Computed values

[PBE+U] bismuth iron tantalum oxide BiFeTa2O8 [Cm], ε_[010] = +1%, uniaxial: largest local spin magnetic moment μ_spin = 4.224 μB
[DFT-PBE] titanium niobium aluminum carbide Ti2NbAlC2 [P3m1], 3 GPa: average DOS within approximately ±0.4 eV of the Fermi level = 0.329 states/eV per atom
[HSE06@PBE] MgLu2S4 thiospinel, relaxed from Fd-3m: calculated Eg^dir = 2.942 eV
[DFT-PBE] indium sulfide InS, two-dimensional crystal, in-plane uniaxial ε = +1.5%, ⊥ shortest lattice translation, other dimensions kept constant: conduction-band effective mass = 0.24 mₑ
[PET-OMAD-S+D3(BJ) (machine-learned potential)] ordered Cd0.5Zn0.5F2 [Cmmm], ε_[100] = -1%, uniaxial: mean atomic volume = 13.2 Å3/atom
[optB88-vdW] ordered In0.4Ga0.6P [R3m]: direction-averaged hole mass mh (harmonic mean) = 0.188 mₑ
[LDA (VWN)] CeAg2Ge2 [I4/mmm], on the lattice of CeNi2Ge2 (remark: doubtful): average DOS within approximately ±0.2 eV of the Fermi level = 0.963 states/eV per atom
[LAK] barium zirconium titanium oxide Ba2ZrTiO6 [P4/mmm]: calculated Eg^dir = 2.998 eV
[DFT-PBE] intermetallic CoNiAl2 [Imm2]: average DOS within approximately ±0.4 eV of the Fermi level = 0.541 states/eV per atom, spin polarization near EF = -1.40 %, largest local spin magnetic moment μ_spin = 0.495 μB
[DFT-r2SCAN] intermetallic Th2Au [I4/mcm]: lowest zone-center optical phonon frequency (negative if imaginary) = 40.58 1/cm
[DFT-PBE] intermetallic MoRu [P-6m2]: average DOS within approximately ±0.2 eV of the Fermi level = 0.915 states/eV per atom, Fermi velocity averaged over the Fermi surface = 5.012 10⁵ m/s
[r2SCAN+rVV10] HGaO2 [Pnnm] (remark: doubtful: it includes the strain energy of another functional's geometry): total energy with respect to the Pmn21 structure = 10.75 meV/atom
[GW (G₀W₀@PBE)] stishovite (SiO2) [P4_2/mnm]: calculated E_gap = 8.17 eV; vs experiment: optical gap 8.75 eV (single crystal, 290 K, optical absorption threshold)
[PET-OMat-S (machine-learned potential)] Sr2Au2SiGe [Pmm2]: bulk modulus B0 = 55 GPa
[DFT-PBEsol] PtCoOSe [R3m], +1.6% (0001) biaxial strain, out-of-plane dimension fixed: mean distance to the closest neighbouring atom = 2.060 Å, d_min(Pt–first shell) = 1.985 Å, maximum first-shell Pt–neighbour separation r_max = 1.985 Å
[DFT (LDA)] Zr3Si5C8 [P-4], +1.5% (100) biaxial strain, out-of-plane dimension fixed: direction-averaged hole mass mh (harmonic mean) = 0.726 mₑ, strain-induced change in total energy = 6.309 meV/atom, avg. in-plane stress (+ = tension) = 5.807 GPa